C7H7N5O2S (space group P-1), at p = 3 GPa / rVV10 / V/N: 9.1 Å³/atom [experimental value: C7H7N5O2S (P-1) at ambient pressure: volume = 10.99 Å³/atom (296 K, diffraction)]
AlCoSc2 (space group P4/mmm) / HISS / calculated Eg: 0.00 eV